Crystal; Symmetry; System; Functional; Cell volume per atom [Å3/atom]; observed
HfNb7C2N6; Pmm2; at 5 GPa; revTPSS; 11.0; -
Zn2SSe; P3m1, no. 156; -0.75% uniaxial strain along [0001]; Stillinger-Weber (force field); 21.4; -
CuPt-ordered InGaSb2; R3m; -1.5% biaxial strain in the (0001) plane; PET-OMat-S (machine-learned potential); 32.6; -
Sn2HfGeSi2N8; Cm, no. 8; -; DFT (PBEsol); 11.0; -
WMoS4; P-6m2, no. 187; +3.6% uniaxial strain along [0001]; DFT (LDA); 17.6; -
Mg2CdZn5O8; R3m, no. 160; +1.5% biaxial strain in the (0001) plane; SevenNet-0 (machine-learned potential); 13.1; -
Ti5NbC3N3; Cm, no. 8; -0.8% uniaxial strain along [100]; PET-OMat-S (machine-learned potential); 10.1; -
TiIr3O8; P2/m, no. 10; +2% uniaxial strain along [001]; DFT (LDA); 10.4; -
Hf3InN4; Pm-3m, no. 221; -; DFT (PBEsol); 11.8; -
In3GaN4; P3m1, no. 156; -0.8% uniaxial strain along [0001]; PET-OMat-S (machine-learned potential); 15.0; -
zinc-blende InAs; -; +3% biaxial strain in the (110) plane; AM05; 30.2; unstrained InAs (F-43m): volume 27.79 Å³/atom (diffraction)
Ga2AlAsSb2; P3m1, no. 156; -; SevenNet-l3i5 (machine-learned potential); 27.8; -
CaZnAsF; P-6m2, no. 187; at 6 GPa; DFT (r2SCAN); 22.4; -
Ba2ZrSnO6; Fm-3m, no. 225; -; rigid-ion Morse (force field); 14.4; -
HfZrN2; P-6m2, no. 187; +0.5% uniaxial strain along [1-100]; LAK; 12.1; -
Si5C3Ge2; Imm2, no. 44; +1% biaxial strain in the (001) plane; DFT (r2SCAN); 14.1; -